Compound; Space group; System; measured; Method; Remark; Result
Ga3AlAs4; Amm2; neutral As-on-Ga antisite (site 2 of 2), periodic cell with 32 atoms; Ga0.75Al0.25As (alloy, F-43m): band gap = 1.81 eV (film, 300 K, direct, reflectivity); HSE06@PBE; -; "calculated width of the largest electronic gap close to E_F 0.426 eV; calculated energy gap between occupied and unoccupied states 0.426 eV"
Hf2TiSnO8; Immm; -; -; GGA-PBEsol; -; "calculated width of the largest electronic gap close to E_F 1.860 eV; calculated energy gap between occupied and unoccupied states 1.860 eV"
CsCl; Pm-3m; -; band gap = 8.2 eV; HSE06@PBE; -; "calculated width of the largest electronic gap close to E_F 6.522 eV; calculated energy gap between occupied and unoccupied states 6.522 eV"
Sc2AsPO8; I-4m2; neutral Sc monovacancy (site 1 of 2), periodic cell with 36 atoms; -; GGA-PBE; -; "calculated width of the largest electronic gap close to E_F 3.330 eV; calculated energy gap between occupied and unoccupied states 0.000 eV"
stishovite (SiO2); P42/mnm; neutral F interstitial, 24-atom cell; undoped SiO2 (P42/mnm): optical gap = 8.75 eV (single crystal, 290 K, optical absorption threshold); HSEsol; doubtful; calculated width of the largest electronic gap close to E_F 3.431 eV
Al2PAs; R3m; -; -; PBE+D3(BJ); -; "calculated width of the largest electronic gap close to E_F 1.380 eV; calculated energy gap between occupied and unoccupied states 1.380 eV"
InGaS3; R32; Ge substituting for Ga, 12.5% Ge; undoped InGaS3 (P61): band gap = 2.73 eV (imaging spectroscopic ellipsometry); GGA-PBEsol; -; "calculated width of the largest electronic gap close to E_F 0.260 eV; calculated energy gap between occupied and unoccupied states 0.000 eV"
LaYGeO5; Pc; -; -; HSE03; -; "calculated width of the largest electronic gap close to E_F 5.449 eV; calculated energy gap between occupied and unoccupied states 5.449 eV"
rock-salt AgCl; -; neutral Cl monovacancy, periodic cell with 32 atoms; undoped AgCl (Fm-3m): band gap = 3.25 eV; PBEsol+D3(BJ); -; "calculated width of the largest electronic gap close to E_F 1.594 eV; calculated energy gap between occupied and unoccupied states 0.000 eV"
monoclinic HfO2; P2_1/c; Si-on-Hf substitution, substitution level 1/8; undoped HfO2 (monoclinic, P21/c): band gap = 5.7 eV; GGA-PBEsol; -; "calculated width of the largest electronic gap close to E_F 4.030 eV; calculated energy gap between occupied and unoccupied states 4.030 eV"
M'-type YTaO4; -; -; band gap = 5.1 eV (powder, absorption edge and luminescence excitation); HSE06@PBE; -; "calculated width of the largest electronic gap close to E_F 5.972 eV; calculated energy gap between occupied and unoccupied states 5.972 eV"
SrHBr; P4/nmm; Te substituting for Br, 1 in 16; -; GGA-PBE; -; "calculated width of the largest electronic gap close to E_F 2.860 eV; calculated energy gap between occupied and unoccupied states 0.438 eV"
SiGe; P6_3mc; -; Si0.5Ge0.5 (alloy, amorphous): optical gap = 1.45 eV (film, hydrogenated a-Si,Ge:H, about 50 at.% Ge, glow discharge, Tauc plot); HSE; -; "calculated width of the largest electronic gap close to E_F 1.000 eV; calculated energy gap between occupied and unoccupied states 1.000 eV"
GeSi5N8; I-4; Bi-on-Si substitution (site 2 of 2), substitution level 1/20; -; HSE06@PBE; -; "calculated width of the largest electronic gap close to E_F 2.165 eV; calculated energy gap between occupied and unoccupied states 1.149 eV; total spin magnetic moment of the cell 1 μ_B; largest atomic spin magnetic moment 0.132 μ_B"
Li3AsO4; Pmn21; neutral O vacancy (site 3 of 3), 32-atom cell; -; HSE06@PBE; -; "calculated width of the largest electronic gap close to E_F 5.072 eV; calculated energy gap between occupied and unoccupied states 5.072 eV"
HfSSe; Cm; -; -; r2SCAN+rVV10; -; "calculated width of the largest electronic gap close to E_F 1.039 eV; calculated energy gap between occupied and unoccupied states 1.039 eV"
antiperovskite Ca3NSb; -; Sn-on-Sb substitution, substitution level 1/7; -; r²SCAN; -; "calculated width of the largest electronic gap close to E_F 0.661 eV; calculated energy gap between occupied and unoccupied states 0.000 eV"
Cd3Hg3S2Se4; P3m1; neutral Hg monovacancy (site 2 of 3), periodic cell with 36 atoms; -; HSE03; -; "calculated width of the largest electronic gap close to E_F 0.543 eV; calculated energy gap between occupied and unoccupied states 0.000 eV; largest atomic spin magnetic moment 0.000 μ_B"
In2BrI; Amm2; Se substituting for Br, 1 in 6; -; revPBE; doubtful: it relaxed to a cell whose proportions differ from the given one's by over 8%; "calculated width of the largest electronic gap close to E_F 1.177 eV; calculated energy gap between occupied and unoccupied states 0.000 eV"
MgZnO2; R3m; biaxial ε_∥ = +3% in (0001) ∥ {111}_cubic; Mg0.5Zn0.5O (alloy): band gap = 4.5 eV (film); PW91; -; "calculated width of the largest electronic gap close to E_F 1.579 eV; calculated energy gap between occupied and unoccupied states 1.579 eV"
Li2HgI4; P-42m; -; -; GGA-PBE; -; "calculated width of the largest electronic gap close to E_F 1.720 eV; calculated energy gap between occupied and unoccupied states 1.625 eV"
rutile-type ZrO2; -; -; ZrO2 (phase not stated): band gap = 5.8 eV (gate oxide); HSE06@PBE; -; "calculated width of the largest electronic gap close to E_F 5.566 eV; calculated energy gap between occupied and unoccupied states 5.566 eV"
Mo2Se3Te; Pmn2_1; neutral Se self-interstitial, periodic cell with 24 atoms; Mo2Se3Te (alloy, P63/mmc): optical gap = 1.42 eV (1 layer, photoluminescence peak); HSE; doubtful: the cells may differ in a second way, such as a distortion that only some of them made, so their differences needn't come from the stated change; "calculated width of the largest electronic gap close to E_F 0.676 eV; calculated energy gap between occupied and unoccupied states 0.676 eV"
Se; P3_121; neutral Se self-interstitial, periodic cell with 27 atoms; undoped Se (P3121): band gap = 1.8 eV (0 K); HSE06@PBE; -; "calculated width of the largest electronic gap close to E_F 0.913 eV; calculated energy gap between occupied and unoccupied states 0.913 eV"
MgTiN2; Pnma; -; -; mBJ; -; "calculated width of the largest electronic gap close to E_F 1.437 eV; calculated energy gap between occupied and unoccupied states 1.437 eV"
Sc2GaAlN4; I-4; -; -; HSE03; -; "calculated width of the largest electronic gap close to E_F 3.765 eV; calculated energy gap between occupied and unoccupied states 3.765 eV"
La5YO9; P3m1; -; -; LDA; -; "calculated width of the largest electronic gap close to E_F 3.700 eV; calculated energy gap between occupied and unoccupied states 3.700 eV"
In2GaAl3N6; Cm; -; -; HSE06@PBE; -; "calculated width of the largest electronic gap close to E_F 2.870 eV; calculated energy gap between occupied and unoccupied states 2.870 eV"
matteuccite (NaH3SO5); -; -; -; WC; -; "calculated width of the largest electronic gap close to E_F 5.712 eV; calculated energy gap between occupied and unoccupied states 5.712 eV"
GeSi3; Pm; P substituting for Ge (site 1 of 3), 1 in 6; -; GFN1-xTB (tight binding); -; "calculated width of the largest electronic gap close to E_F 0.260 eV; calculated energy gap between occupied and unoccupied states 0.000 eV"
defect chalcopyrite HgGa2S4; I-4; -; band gap = 2.84 eV (single crystal, photoelectric measurements); PBE+D3(BJ); -; "calculated width of the largest electronic gap close to E_F 1.614 eV; calculated energy gap between occupied and unoccupied states 1.614 eV"
SnSi4C5; I-4m2; -; -; HSE06@PBE; -; "calculated width of the largest electronic gap close to E_F 1.957 eV; calculated energy gap between occupied and unoccupied states 1.957 eV"